Simulation summary

Formula  Symmetry  Case  Theory  Result  experimental value
rhombohedral Sn3Ir2Se3  R-3  -  GGA-PBE  energy of formation -0.4 eV per atom  -
rhombohedral Cs2NaInH6  R-3m  gap: G0W0, wavelength: 589, thickness: 500  r²SCAN  computed Kane energy of the transition across the least direct gap 0.00 eV  -
rhombohedral SrCa2SnS4  R-3m  -  r²SCAN  volume 25 Å³ per atom  -
TlCaCl3  Cmcm  -  r2SCAN+rVV10  density 4.22 g/cm³; energy above competing phases -19 meV/atom; cohesive energy 3.89 eV/atom  TlCaCl3 (phase not stated): density 3.77 g/cm³
hexagonal CsCoBr3  P63/mmc  -  r2SCAN+U+rVV10  computed band gap 2.6 eV  -
monoclinic TiPN3  Pm  -  r2SCAN+rVV10  energy of formation -1.0 eV per atom  -
monoclinic HSBr  P21  -  r2SCAN+D4  energy of formation 0.0 eV per atom  -
monoclinic Li2Mn3Fe2O10  Cm  element: Fe  PBEsol+U+V (U and V by linear response)  largest moment of an atom by PBEsol+U+V 3.74 μB  -
monoclinic Na6Ge2O7  C2  -  HSE  computed band gap 4.6 eV  -
rhombohedral K3Cu3NiF12  R-3m  -  r²SCAN  computed band gap 0.0 eV  -
monoclinic ordered Hg0.5Cd0.5O  C2/m  -  a Pourbaix diagram (r2SCAN, with tabulated energies of ions and oxides)  largest share of its atoms other than O and H that dissolve or leave as gas at pH 1 from −0.7 to 0.7 V 100 %; volume of the solids with oxygen that it turns into where it is least stable at pH 1 from −0.7 to 0.7 V, over its own 0.0; largest driving force to decompose in water at pH 1 from −0.7 to 0.7 V 1.16 eV per atom  -
rhombohedral Li5Ga2  R-3m  compare: mixture  RPBE  band gap in RPBE 0.00 eV  -
(PH3S)(PH3Se)  P-1  -  r2SCAN+rVV10  density 1.98 g/cm³; energy above competing phases 31 meV/atom; cohesive energy 2.74 eV/atom  -
Ba2PtTe2  Ibam  -  GGA-PBE  energy of formation -1.2 eV per atom  -
monoclinic Rh7B2  C2/m  -  r²SCAN  volume 12 Å³ per atom  -
monoclinic AgPt2O5  C2/c  -  r²SCAN  largest atomic moment 0.29 μB; magnetisation 0.00 T; size of the spin polarisation at Fermi level 0.0 %; lead of parallel spins over the best other order -11 meV per magnetic atom  -
MnTcO3  R3c  transition: Néel  r2SCAN+U fit to orders, Monte Carlo  Néel temperature by the fit to orders 440 K  -
orthorhombic La2MnO4  Cmce  -  r2SCAN+U  largest atomic moment 4.04 μB; magnetisation 0.00 T; lead of parallel spins over the best other order -64 meV per magnetic atom  -
tetragonal CdGeO3  P41  -  r²SCAN  volume 19 Å³ per atom  CdGeO3 (C2/c): volume 13.41 Å³/atom (diffraction)
hexagonal ScMn6AlGe5  P-6m2  -  r²SCAN  largest atomic moment 2.53 μB; magnetisation 0.00 T; size of the spin polarisation at Fermi level 0.0 %; lead of parallel spins over the best other order -8 meV per magnetic atom  -
Na3AuF4  P-3m1  -  HSE  net moment 0.0 μB per atom  -
orthorhombic LuY2O4I  Amm2  -  HSE  computed least direct gap 5.58 eV; density 6.47 g/cm³  -
rhombohedral ZrNi4B  R3m  -  r²SCAN  net moment 0.0 μB per atom  -
orthorhombic LiSc2NbO6  Pmn21  -  r²SCAN  volume 12 Å³ per atom  -
rhombohedral FeI3  R-3  -  r2SCAN+U+rVV10  volume 35 Å³ per atom  -
orthorhombic NaLiBeO2  Pbcm  -  r2SCAN+rVV10  computed least direct gap 4.13 eV  -
elpasolite Cs2LiYCl6  Fm-3m  -  r2SCAN+rVV10  density 3.40 g/cm³; energy above competing phases -28 meV/atom; cohesive energy 4.08 eV/atom  density 3.31 g/cm³
Sr3CaSiI4  C2/m  start: r²SCAN  GW (G0W0 from r2SCAN)  computed band gap 1.2 eV  -
tetragonal Ag2AuIn6  I4/mmm  -  r²SCAN  bulk modulus 59 GPa  -
NiZnAs  F-43m  -  r²SCAN  shear modulus 30 GPa; Young's modulus 82 GPa  -
Cs18Cu7O8Te5  P1  -  HSE  band gap by HSE06 1.00 eV  -
orthorhombic RbYHgTe3  Cmcm  -  r²SCAN  volume 36 Å³ per atom  -